First-principles data

crystal, symmetry, case, method, remark, result, measured
GaFe6Si, R-3m, -, r²SCAN, -, average volume per atom 11.6 Å^3/atom, -
Rh3GaCo2S8, R-3m, -, r2SCAN+rVV10, -, average volume per atom 17.0 Å^3/atom, -
sillimanite (Al2SiO5), -, -, HSE06, -, calculated band gap 7.08 eV, "band gap = 9.1 eV (single crystal, XPS valence edge plus core-level electron energy loss onset)"
La3Lu5Pd4, P4/mmm, (001) surface, r²SCAN, -, surface energy σ 0.81 J/m², -
Pd4Ac3, R-3, -, linear response in r2SCAN, -, r2SCAN electron-phonon coupling strength 0.44, -
Ag2SrO4, I4_1/a, -, r2SCANh, -, formation energy -1.03 eV per atom, -
FeMgF4, Cmmm, temperature: 300, r2SCAN+U, -, r2SCAN+U BTE 4ph share of heat-carrying phonon scattering at T = 300 K 14.0 %; mean free path at which the normalized cumulative κph reaches 0.5 at 300 K in r²SCAN+U BTE calculations 14.0 nm, -
ThBeN2, R-3m, -, r2SCAN+rVV10, -, average volume per atom 16.4 Å^3/atom, -
NaCuIn2Te4, I-42m, -, r²SCAN, -, formation energy -0.52 eV per atom, -
Mo2TaSi6, I4/mmm, -, "Meep, on r2SCAN", -, wire-grid polarizer extinction ratio at 365 nm 53.0 dB; TM transmittance of the wire-grid polarizer at 365 nm 56 %, -
PtRh3Y3LaSbTe3 (01-12), R3m, -, r2SCAN+rVV10, may be polar, surface energy σ 1.15 J/m², -
ZrHfCl8, I-4m2, -, r2SCAN+rVV10, -, formation energy -2.08 eV per atom, -
Ir3Rh2AgSb4Te2Se6, P-1, -, r2SCAN+rVV10, -, bulk modulus 122 GPa, -
SrMg2P2O8, P-3, -, HSE06, -, calculated direct band gap 6.71 eV; calculated band-gap energy (incl. SOC) 6.70 eV, -
Mn10Co3N13 (0001), R3m, -, r²SCAN, -, surface energy σ 1.13 J/m², -
VKTeO6, Cc, -, r2SCAN+U, -, total magnetic moment per atom 0.00 μB per atom, -
lutetium iodide (LuI3), R-3c, -, HSE06, -, calculated direct band gap 3.80 eV, LuI3 (R-3): band gap = 4.2 eV
Ir2MgSc2Sb2, I-42d, -, r²SCAN, -, bulk modulus 130 GPa, -
GaNaSb4, Pnma, -, r2SCAN+rVV10, -, formation energy -0.21 eV per atom, -
SnCd4Ge2SiAs8, P-4, "wavelength: 850, thickness: 800, diameter: 10, bias: 2.8, gap: HSE06, bands: hse06", "HSE06, with r2SCAN's spin-orbit correction", -, calculated photodiode Eg 0.62 eV, -
ZnHgAsI, Pna2_1, -, HSE06, -, calculated direct band gap 2.71 eV, -
Cs2I4O11, P2_1, -, HSE06, -, formation energy -0.57 eV per atom, -
calcium monocarbide (CaC), C2/c, -, linear response in r2SCAN, -, electron-phonon coupling constant 0.14, -
Pb4MgS5, C2/m, -, r2SCAN+rVV10, -, total magnetic moment per atom 0.00 μB per atom, -
WTiLiO4, P4_122, -, r2SCANh, -, calculated band gap 0.00 eV, -
W5B4C, P-4m2, -, r²SCAN, -, total magnetic moment per atom 0.00 μB per atom, -
TiCrO2N, Cc, -, PBEsol, -, maximum atomic magnetic moment μ_max 1.90 μ_B; saturation magnetization 0.00 T; energy of the lowest non-ferromagnetic order relative to the ferromagnetic state -74 meV per magnetic atom, -
Mg3NiO4, I4/mmm, -, r2SCAN+U+rVV10, -, mass per unit volume 4.42 g/cc; decomposition energy ΔEd (compound minus competing phases) -3 meV/atom, -
BeLuF5, Pnma, -, PBE0, -, ion-clamped dielectric constant 2.06; lowest Γ-point optical vibrational wavenumber 45 cm-1; top of the phonon spectrum at Γ with the LO–TO correction applied 948 cm-1, -
hafnium oxide (HfO2), Pbca, -, r²SCAN, -, formation energy -3.79 eV per atom, "HfO2 (phase not stated): formation enthalpy = -271.5 kcal/mol, or -3.924 eV/atom (298 K)"
Mg2SeS, R-3m, -, HSE06, -, limited density-of-states mass md for electrons with the HSE06 hybrid functional 1.66 m₀, -
Ni2Y2O7, Fd-3m, -, DD-r2SCANH with spin-orbit coupling, -, calculated band gap 1.56 eV, -